| crystal | symmetry | case | functional | remark | result | experiment |
|---|---|---|---|---|---|---|
| rhombohedral MgCrPCl | R3m | - | LDA | - | V/N 18.2 Å^3/atom | - |
| HfSi4CGe4 | R3m | at 2.5 GPa | r2SCAN | - | volume strain ε_V -2.861 % | - |
| cubic aluminium phosphide | - | - | GW (G₀W₀@PBE) | - | calculated direct gap E_g,dir 4.129 eV | smallest direct gap = 3.62 eV (experimental value from Madelung's handbook) |
| monoclinic SnSiO4 | P2_1 | (001)-plane biaxial strain: +3% | PBE | - | calculated direct gap E_g,dir 2.934 eV | - |
| HfTiS2Se2 | - | isolated sheet, biaxial in-plane strain ε = +0.8% | optB86b-vdW | - | calculated direct gap E_g,dir 0.215 eV | - |
| monoclinic InAl7N8 | Cm | - | LDA | - | calculated electronic band gap 2.73 eV | - |
| 19H-silicon carbide | - | (10-10)-plane biaxial strain: +2% | PBE | - | strain energy 12.65 meV atom⁻¹; average in-plane stress (tensile positive) 9.973 GPa | - |
| Co2PdNi4 | R-3m | +1.2% biaxial strain in the (0001) plane | PBE | - | near-Fermi-level density of states (DOS, window half-width ≈ 0.2 eV) 1.412 states/eV per atom; electron spin polarization in an energy window around E_F -75.49 %; largest single-site spin moment (m_max) 1.817 Bohr magnetons; strain energy 3.926 meV atom⁻¹; average in-plane stress (tensile positive) 4.434 GPa | - |
| orthorhombic strontium stannate (SrSnO3) | Imma | - | PBEsol | doubtful | hole eff. mass (directional harmonic avg.) 1.633 m_e | - |
| calcite-type zinc carbonate | - | (0001)-plane biaxial strain: +0.5% | MACE-MPA-0 (machine-learned potential) | - | V/N 9.9 Å^3/atom | unstrained ZnCO3 (R-3c): volume = 9.39 Å³/atom (diffraction) |
| L12 PdAu3 | Pm-3m | uniaxial strain ∥ [001]: -1.5% | WC | - | calculated electronic band gap 0.00 eV | - |
| rhombohedral BiAlO3 | R3m | - | GLLB-SC | - | calculated electronic band gap 5.08 eV | - |
| trigonal Sn8C7Ge | P3m1 | - | LDA | doubtful: it includes the strain energy of another functional's geometry | heat of formation 0.79 eV per atom | - |
| PtCuAl | F-43m | - | PBE | - | elastic stiffness coefficient c44 6.65 GPa | - |
| tetragonal CuIn | P4/mmm | starting from the P4/mmm structure | PBEsol | - | heat of formation 0.11 eV per atom | - |
| cubic ScAl3N4 | P-43m | - | PBE | - | lowest zone-centre optic mode frequency (negative when imaginary) 268.3 cm-1; mean clamped-ion dielectric constant 5.380 | - |